Simulation summary

HfZr2SSe5 [Cm, #8] by r2SCAN+D3(BJ) → calculated band-gap energy 0.75 eV
WC-type MoP, -2% biaxial strain in the (11-20) plane by HSE → calculated band-gap energy 0.00 eV [experiment: unstrained MoP (P-6m2): band gap 0 eV (a metal, no gap)]
Ba2SrGa3 [P-1] by HSE → calculated band-gap energy 0.00 eV
Hf2SSe3 [Pm] by HSE06+D3(BJ) → calculated band-gap energy 1.21 eV [experiment: Hf2SSe3 (alloy, P-3m1): band gap 1.35 eV (300 K, optical absorption edge)]
AlGaPSb [Cc, #9] by MS2 → calculated band-gap energy 1.46 eV
YAu2Al2 [I4/mmm, #139] by r²SCAN → calculated band-gap energy 0.00 eV
Li2ClI [I-42d] by HSE → calculated band-gap energy 5.51 eV
ordered CdS0.5Se0.5 [P3m1, #156] by HSE → calculated band-gap energy 1.71 eV
Sr2AgCd [Amm2, #38] by r²SCAN → calculated band-gap energy 0.00 eV
C15 ZrCo2 [Fd-3m, #227], +0.8% uniaxial strain along [001] by HISS → calculated band-gap energy 0.00 eV
PtLi2Cu4 [I4/mmm, #139], on the lattice of PtAu2Cu4 by LDA (VWN) → calculated band-gap energy 0.00 eV
Pd3Zn [Pm-3m], +1.5% biaxial strain in the (001) plane by HSE → calculated band-gap energy 0.00 eV
HfW4S10 [C2/m, #12] by rMS-RPBEl → calculated band-gap energy 0.00 eV
In2Ga2P3As [P-4m2] by HSE12s → calculated band-gap energy 1.54 eV
Ca4Cd4Si3Ge [I4mm] by r²SCAN → calculated band-gap energy 0.00 eV
Cu2HgSiSe4 [I-42m, #121] by OFR2 (remark: doubtful: the gap is so narrow that the bands may be crossed or inverted) → calculated band-gap energy 0.04 eV